| Compound | Symmetry | Case | Method | Remark | Calculated smallest direct gap [eV] | experiment |
|---|---|---|---|---|---|---|
| ordered AlAs$_{0.5}$Sb$_{0.5}$ | R3m | uniaxial ε_[0001] = +3%, ε$_⊥$ = 0 | TPSSh | - | 1.048 | - |
| Al$_2$STe$_2$ | Imm2 | in the unit cell of Ga$_2$STe$_2$ | LMBJ | - | 3.143 | - |
| CsI$_2$ | C2/m | - | DD-r²SCANH | - | 3.170 | - |
| CuBi3O6 | P2/m | - | DSH | - | 2.309 | - |
| AlSiTe | R-3m | - | r²SCAN+rVV10 | - | 1.566 | - |
| Al$_2$PSbO$_8$ | Cmmm | - | MN12-SX | - | 4.661 | - |
| CsTaOBrCl3 | P1 | - | DD-r²SCANH | - | 5.229 | - |
| SrMoO4 | Cmcm | - | GW (G0W0@PBEsol) | - | 6.425 | - |
| orthorhombic tridymite (silicon(IV) oxide) | C222$_1$ | (001) biaxial strain, ε = +1% | HSE06 | - | 7.350 | unstrained SiO2 (P42/mnm): optical gap = 8.75 eV (single crystal, 290 K, optical absorption threshold) |
| Al$_2$NP | Pmc2$_1$ | - | HLE17 | - | 1.427 | - |
| BeCa$_2$O$_3$ | Imm2 | - | HISS | - | 5.132 | - |
| KAg$_3$ZrSe$_4$ | P-43m | - | GW (G0W0@HSE06) | - | 3.148 | - |
| LuScAu$_2$O$_6$ | P2/m | (100) biaxial strain, ε = +3% | r2SCAN | - | 0.579 | - |
| Ag3AuSe2 | R-3m | - | HSE06 | - | 2.404 | Ag3AuSe2 (I4132): band gap = 0.9 eV (powder, diffuse reflectance) |
| Ba$_2$LuBiO$_6$ | R-3 | - | HSE06 | - | 3.522 | - |
| In$_3$AlSb$_2$As$_2$ | C2 | 1 GPa | optB86b-vdW | doubtful: the gap is so narrow that the bands may be crossed or inverted | 0.093 | - |